Computed values

When monoclinic Sn<sub>4</sub>Pb<sub>2</sub>S<sub>3</sub>Se<sub>3</sub> in P2/m is calculated with MACE-MPA-0 (machine-learned potential), the modulus of rigidity (Hill average) is 21.09 GPa, the isotropic Young's modulus in the Voigt–Reuss–Hill (VRH) scheme is 55.46 GPa, the ν<sub>H</sub> is 0.315, the aggregate compressional wave velocity V<sub>P</sub> is 3.549 km/s, the shear sound speed (polycrystalline) is 1.845 km/s and the elastic-constant Debye temperature T<sub>D</sub> is 204.1 K.
When orthorhombic SbNbTe<sub>4</sub> in Cmmm is calculated with DFT (LDA), the DOS near E<sub>F</sub> (about ±0.2 eV) is 0.471 states/eV per atom.
We ran DFT-r2SCAN on SnSiO4 in Pmmm and found that its unit-cell parameter a is 2.947 angstrom, its b is 6.347 angstrom, its lattice parameter c is 6.466 angstrom, its ρ is 5.788 g/cm³, its average nearest-neighbour interatomic distance is 1.874 angstrom and its shortest Si nearest-neighbour distance is 1.773 angstrom.
When orthorhombic MnZnTe<sub>2</sub> in Pmmm is calculated with DFT-PBEsol, the ρ is 6.946 g/cm³, the average nearest-neighbour interatomic distance is 2.812 angstrom, the unit-cell parameter a is 3.967 angstrom, the b is 3.987 angstrom, the lattice parameter c is 5.676 angstrom and the ⟨d<sub>NN</sub>⟩ (Zn site, 6-fold coordination) is 2.821 angstrom.
When cubic CoCu<sub>3</sub> in Fm-3m is calculated with DFT-r2SCAN (remark: not the ground state), the volume per atom is 11.6 Å³ per atom.
We ran GFN1-xTB (tight binding) on monoclinic AlGa<sub>4</sub>InN<sub>6</sub> in Cm (+1% biaxial strain in the (010) plane) and found that its energy relative to the unstrained structure is 1.528 meV/atom and its mean biaxial stress (tension positive) is 1.798 GPa.
When rhombohedral In<sub>2</sub>SeS in R3m (+3.38% shear strain between [1-100] and [0001]) is calculated with SevenNet-l3i5+D3(BJ) (machine-learned potential) (remark: without LO-TO splitting), the highest optical phonon frequency at Γ is 263 1/cm.
We ran GFN1-xTB (tight binding) on monoclinic Mo<sub>4</sub>SSe<sub>7</sub> in Pm (-3% biaxial strain in the (001) plane) (remark: doubtful: it relaxed to a cell whose proportions differ from the given one's by over 8%) and found that its theoretical band gap is 1.08 eV.
When rhombohedral ZnCdO<sub>2</sub> in R3m is calculated with DFT-PBEsol, the volume per atom is 13.9 Å³ per atom.
We ran HSE06@PBE on orthorhombic SnCdO<sub>2</sub> in Cmc2<sub>1</sub> and found that its theoretical lowest direct bandgap is 1.825 eV.
When orthorhombic Cd<sub>3</sub>Pb<sub>2</sub>S<sub>4</sub>Se in Imm2 (-0.75% biaxial strain in the (001) plane) is calculated with DFT-PBEsol, the unit-cell parameter a is 4.210 angstrom, the b is 4.264 angstrom, the lattice parameter c is 32.20 angstrom, the ρ is 5.509 g/cm³, the average nearest-neighbour interatomic distance is 2.629 angstrom and the shortest Pb nearest-neighbour distance is 2.807 angstrom.
We ran r2SCAN+SOC on rhombohedral Al<sub>2</sub>Ga<sub>3</sub>N<sub>4</sub>As in R3m (remark: doubtful: it includes the strain energy of another functional's geometry) and found that its E<sub>form</sub> is -0.71 eV atom⁻¹.
We ran DFT-PBEsol on tetragonal BSbO<sub>4</sub> in I-4 and found that its C<sub>33</sub> is 48.68 GPa, its C<sub>44</sub> is 22.61 GPa, its ν<sub>H</sub> is 0.253, its aggregate compressional wave velocity V<sub>P</sub> is 3.890 km/s, its shear sound speed (polycrystalline) is 2.236 km/s and its elastic-constant Debye temperature T<sub>D</sub> is 312.9 K.
When monoclinic Zr<sub>3</sub>Hf<sub>3</sub>O<sub>2</sub> in C2 (+2% biaxial strain in the (001) plane) is calculated with DFT-PBEsol, the DOS near E<sub>F</sub> (about ±0.2 eV) is 0.654 states/eV per atom, the energy relative to the unstrained structure is 11.22 meV/atom and the mean biaxial stress (tension positive) is 5.305 GPa.
When K2PbSnIBr5 in Pmmm is calculated with DFT-PBEsol, the ρ is 3.838 g/cm³, the average nearest-neighbour interatomic distance is 3.112 angstrom, the unit-cell parameter a is 5.772 angstrom, the b is 6.033 angstrom, the lattice parameter c is 11.56 angstrom and the ⟨d<sub>NN</sub>⟩ (K site, 12-fold coordination) is 4.148 angstrom.
We ran PBE+D3 on monoclinic GeSiN<sub>2</sub>O in Cm (-1% uniaxial strain along [100]) and found that its electron effective mass is 0.46 m_0.
We ran DFT-PBE on rhombohedral Al<sub>4</sub>Sc<sub>3</sub>YN<sub>8</sub> in R-3m and found that its hole eff. mass (directional harmonic avg.) is 0.467 m_0.
As measured, YAu (Pm-3m) has a volume of 22.54 Å³/atom (diffraction). When B2 YAu in Pm-3m is calculated with DFT-PBE, the volume per atom is 23.4 Å³ per atom.
We ran PET-OMAD-S (machine-learned potential) on orthorhombic AlGaAsSb in I2<sub>1</sub>2<sub>1</sub>2<sub>1</sub> (remark: without LO-TO splitting) and found that its highest optical phonon frequency at Γ is 344 1/cm.
When AlScO<sub>3</sub> perovskite in Pnma (+1.5% biaxial strain in the (010) plane, other dimensions held) is calculated with mBJ, the theoretical lowest direct bandgap is 5.643 eV.
When trigonal GaAlCu<sub>2</sub>O<sub>4</sub> in P-3m1 is calculated with DFT-PBEsol, the modulus of rigidity (Hill average) is 70.36 GPa, the isotropic Young's modulus in the Voigt–Reuss–Hill (VRH) scheme is 186.0 GPa, the C<sub>11</sub> is 266.8 GPa, the C<sub>12</sub> is 83.43 GPa and the C<sub>13</sub> is 102.5 GPa.
When Rb4TiPtBr12 in P-3m1 (+1.6% biaxial strain in the (0001) plane) is calculated with DFT-PBEsol, the unit-cell parameter a is 7.375 angstrom, the lattice parameter c is 12.60 angstrom, the ρ is 4.318 g/cm³, the average nearest-neighbour interatomic distance is 2.725 angstrom, the shortest Br nearest-neighbour distance is 2.475 angstrom and the longest Br bond length in the first coordination shell is 2.506 angstrom.
We ran SevenNet-0+D3(BJ) (machine-learned potential) on monoclinic AlGa<sub>3</sub>O<sub>6</sub> in Cm (-2% uniaxial strain along [001]) and found that its volume per atom is 10.3 Å³ per atom.
We ran DFT-r2SCAN on tetragonal PtFe<sub>6</sub>Ge in P4/mmm (remark: doubtful: it includes the strain energy of another functional's geometry) and found that its E<sub>form</sub> is -0.10 eV atom⁻¹.
We ran PET-OMat-S+D3(BJ) (machine-learned potential) on YSc2InN4 in Pmm2 and found that its lowest zone-center optical phonon frequency (negative if imaginary) is 108.4 1/cm.
When CaPbHfTiO6 in Pm (at 6 GPa) is calculated with DFT-HSE06, the theoretical lowest direct bandgap is 4.268 eV.
We ran DFT-PBE on trigonal InSn<sub>2</sub>Cu<sub>7</sub>Ag<sub>2</sub> in P3m1 and found that its E<sub>form</sub> is 0.06 eV atom⁻¹.
We ran DFT-PBEsol on layered perovskite Ti<sub>3</sub>La<sub>2</sub>Na<sub>2</sub>O<sub>10</sub> (remark: doubtful) and found that its hole eff. mass (directional harmonic avg.) is 1.675 m_0.
We ran rev-vdW-DF2 on ScNi6AsP3 in P-6m2 (-2.4% uniaxial strain along [0001]) and found that its theoretical band gap is 0.00 eV.
We ran DFT-PBE on rhombohedral ZnSnO<sub>2</sub> in R3m and found that its lowest zone-center optical phonon frequency (negative if imaginary) is 42.14 1/cm.
When unstrained ZnSe (F-43m) is measured, the electron mass is 0.14 m_e (298 K). When ZnSe (+3.6% biaxial strain in the (001) plane, other dimensions held) is calculated with WC, the electron effective mass is 0.08 m_0.
When BaZrPb2Se7 in Imma is calculated with SevenNet-l3i5 (machine-learned potential), the volume per atom is 32.0 Å³ per atom.